Calculated properties

Calculations on NiRhCo8 in P4/m with r2SCAN yield a magnetization M of 1.67 μB/atom. Calculations on wolframite nickel tungstate ((100)-plane biaxial strain: +3%) with vdW-DF2 (remark: not the ground state) yield a magnetization M of 0.33 μB/atom. With r2SCAN, we obtain for TaTiCo4Al4 in Cmmm a magnetization M of 0.64 μB/atom. Calculations on RhCu intermetallic in R-3m (at the lattice parameters of PtCu) with PBEsol+SOC yield a magnetization M of 0.00 μB/atom. With PBEsol, we obtain for CeCuGe (cerium copper germanide) in P6_3/mmc ((0001)-plane biaxial strain: -1.6%) a magnetization M of 0.31 μB/atom. As measured, unstrained CeCuGe (P63/mmc) has a saturation moment per atom of 0.4 μB (powder, 4.2 K, magnetization to 35 T extrapolated to zero field). Calculations on Cu2AgNi3O6 in C2/m with OFR2 yield a magnetization M of 0.25 μB/atom. Calculations on D03 Fe3Ge (uniaxial strain ∥ [111]: -1.2%) with optB88-vdW yield a magnetization M of 1.28 μB/atom. As measured, unstrained Fe3Ge (Fm-3m) has a saturation moment per atom of 1.323 μB (saturation magnetisation). Calculations on Al2CrN3 (aluminum chromium nitride) in C2/m (at the lattice parameters of Sc2CrN3) with r2SCAN yield a magnetization M of 0.00 μB/atom.